First-principles data

r2SCAN meta-GGA run on AlPb2TaO6 (space group Pmm2) finished: atomic volume = 12.3 Å³/atom
PET-OMat-S (machine-learned potential) run on NiMnSb (space group I-4m2) (remark: not the ground state) finished: atomic volume = 17.2 Å³/atom; vs measured: NiMnSb (F-43m): volume 17.29 Å³/atom (diffraction)
r2SCAN meta-GGA run on Cu2ZnSnS4 (space group I-42m), +1.6% axial strain along [001] at fixed cross-section finished: strain-induced change in total energy = 1.442 meV atom⁻¹, σ_uniaxial (tensile > 0) = 1.613 GPa
MACE-MPA-0 (machine-learned potential) run on Mn2SeTe (space group P-6m2) finished: atomic volume = 21.8 Å³/atom
DFT (PBEsol) run on MnTe (space group P63/mmc), [11-20]–[0001] shear strain: +4.5% finished: avg. NN distance r_NN = 2.733 Å, shortest Mn–X distance (X in the first shell) = 2.733 Å, longest Mn–X distance (X = first-shell neighbor) = 3.121 Å
vdW-DF-C09 run on Re2S3Te (space group P3m1) finished: atomic volume = 18.7 Å³/atom
PET-OMat-S (machine-learned potential) run on EuTe (space group Fm-3m), +1% uniaxial strain along [111] finished: strain-induced change in total energy = 0.400 meV atom⁻¹, σ_uniaxial (tensile > 0) = 0.378 GPa
DFT (PBE) run on LuTaO4 (space group P-4m2) (remark: doubtful: it includes the strain energy of another functional's geometry) finished: formation energy = -3.12 eV atom⁻¹
DFT (PBEsol) run on InGa2Sb3 (space group I-4m2) (remark: doubtful) finished: elastic constant C44 = 28.28 GPa, Poisson's ratio (Voigt–Reuss–Hill average) = 0.305, Vickers hardness (empirical model) = 3.254 GPa, isotropic aggregate V_P = 3.702 km/s, polycrystalline shear wave velocity = 1.961 km/s, Debye temperature from elastic constants = 208.6 K
DFT-LDA run on fluorite-type SnO2 finished: atomic volume = 10.7 Å³/atom; vs measured: SnO2 (P42/mnm): volume 11.91 Å³/atom (diffraction)
DFT-LDA run on ordered Hf0.5Zr0.5O2 (space group P21/m), +1% axial strain along [100] at fixed cross-section finished: computed smallest valence-to-conduction band gap at the same k-point = 4.246 eV
r2SCAN meta-GGA run on rutile TiO2 (space group P42/mnm) finished: computed smallest valence-to-conduction band gap at the same k-point = 2.251 eV; vs measured: smallest direct gap 3.2 eV (rutile)
DFT (PBEsol) run on TiTe2, free-standing 2D crystal finished: frequency of the lowest Γ-point optical mode (negative values denote imaginary frequencies) = 92.43 1/cm
DFT-LDA run on bcc In finished: average DOS within approximately ±0.2 eV of the Fermi level = 0.438 states/eV per atom, mean carrier speed at the Fermi energy = 15.77 10⁵ m/s, elastic constant C11 = 50.55 GPa, elastic constant C12 = 54.11 GPa, elastic constant C44 = 13.16 GPa
DFT-LDA run on W5MoN6 (space group P-6m2) finished: computed energy gap = 0.00 eV
DFT (PBEsol) run on Ga2InC2 (space group I4/mmm) finished: average DOS within approximately ±0.2 eV of the Fermi level = 0.433 states/eV per atom